[LC-ωPBE] SiC (space group Imm2, #44): calculated band gap = 6.36 eV; vs observed: SiC (4H, P63mc): band gap = 3.23 eV (indirect)
[mBEEF] Tl2PdHgI6 (space group C2/m): calculated band gap = 1.60 eV
[DFT-HSE06] HgSn2ZnSe4 (space group C2/m): calculated band gap = 0.00 eV
[evGW0@r²SCAN] AgGaGeSe4 (space group I-4, #82): calculated band gap = 2.44 eV; vs observed: Ag0.5Ga0.5Ge0.5Se2 (alloy, I-42d): band gap = 2.01 eV (UV-Vis diffuse reflectance)